{"formula": "BaDy2MnO5", "sg": "Pnma", "xc": "r2SCAN+U", "formation energy [eV/atom]": -3.32}
{"formula": "Pd5AlSn", "sg": "P4/mmm", "xc": "r2SCAN", "formation energy [eV/atom]": -0.56}
{"formula": "Zr5Fe4Cu", "sg": "#123", "xc": "r2SCAN", "formation energy [eV/atom]": -0.05}
{"formula": "Sr3Au2Zn2Sb4", "sg": "#164", "xc": "r2SCAN+rVV10", "formation energy [eV/atom]": -0.81}
{"formula": "PdCrBr6", "sg": "#12", "xc": "r2SCAN+U+rVV10", "formation energy [eV/atom]": -0.57}
{"formula": "CaNi5In", "sg": "#166", "xc": "r2SCAN", "formation energy [eV/atom]": -0.15}
{"formula": "HgBeTe2", "sg": "Cm", "xc": "r2SCAN+rVV10", "formation energy [eV/atom]": -0.28}
{"formula": "La3YIn4", "sg": "P4/mmm", "xc": "r2SCAN", "formation energy [eV/atom]": -0.64}
{"formula": "Ti2Be17", "sg": "#194", "xc": "r2SCAN", "formation energy [eV/atom]": -0.21}
{"formula": "CaRhAl", "sg": "#57", "xc": "r2SCAN", "formation energy [eV/atom]": -0.72}
{"formula": "Sr3In2Ga2", "sg": "C2/m", "xc": "r2SCAN", "formation energy [eV/atom]": -0.56}
{"formula": "Ca2AuZn3", "sg": "#69", "xc": "r2SCAN", "formation energy [eV/atom]": -0.46}
{"formula": "Mn3Pt12Sb", "sg": "#123", "xc": "r2SCAN", "formation energy [eV/atom]": -0.43}
{"formula": "Sr3Ni4Ge4", "sg": "#217", "xc": "r2SCAN", "formation energy [eV/atom]": -0.49}
{"formula": "Ca2Ag3Sn4", "sg": "#69", "xc": "r2SCAN", "formation energy [eV/atom]": -0.25}
{"formula": "Ba2Sn", "sg": "#62", "xc": "r2SCAN", "formation energy [eV/atom]": -0.77}
{"formula": "Ba5Ga6H2", "sg": "#165", "xc": "r2SCAN", "formation energy [eV/atom]": -0.59}
{"formula": "Ac2OsO6", "sg": "P21/c", "xc": "r2SCAN", "formation energy [eV/atom]": -2.63}
{"formula": "CsTl2TaO4", "sg": "#44", "xc": "r2SCAN", "formation energy [eV/atom]": -1.99}
{"formula": "PdPt2Se4", "sg": "#227", "xc": "r2SCAN", "formation energy [eV/atom]": -0.40}
{"formula": "Pt3AuAs8", "sg": "R-3", "xc": "r2SCAN", "formation energy [eV/atom]": -0.42}
{"formula": "C6H4CuN4O2", "sg": "#19", "xc": "r2SCAN+rVV10", "formation energy [eV/atom]": -0.10}
{"formula": "Ca2BiMnO6", "sg": "#11", "xc": "r2SCAN+U", "formation energy [eV/atom]": -2.25}
{"formula": "CsTcHBr6", "sg": "#2", "xc": "r2SCAN+rVV10", "formation energy [eV/atom]": -0.86}
{"formula": "Ni2Al", "sg": "Pnma", "xc": "r2SCAN", "formation energy [eV/atom]": -0.43}
{"formula": "Zr2O(PO4)2", "sg": "#64", "xc": "r2SCAN", "formation energy [eV/atom]": -3.09}
{"formula": "C14H24FeKN8", "sg": "#87", "xc": "r2SCAN+rVV10", "formation energy [eV/atom]": -0.08}
{"formula": "K3BiSe3", "sg": "#198", "xc": "r2SCAN+rVV10", "formation energy [eV/atom]": -1.13}
{"formula": "L12 ScAl3", "sg": "#221", "xc": "r2SCAN", "formation energy [eV/atom]": -0.48, "measured": "formation enthalpy = -174 kJ/mol (L12 ordered cubic, 300 K)"}
{"formula": "CsPdP2O7", "sg": "#5", "xc": "r2SCAN", "formation energy [eV/atom]": -1.94}
{"formula": "Ti6Zn5Sn", "sg": "#65", "xc": "r2SCAN", "formation energy [eV/atom]": -0.29}
{"formula": "Fr2Cu3FeF12", "sg": "C2/m", "xc": "r2SCAN+U", "formation energy [eV/atom]": -2.33}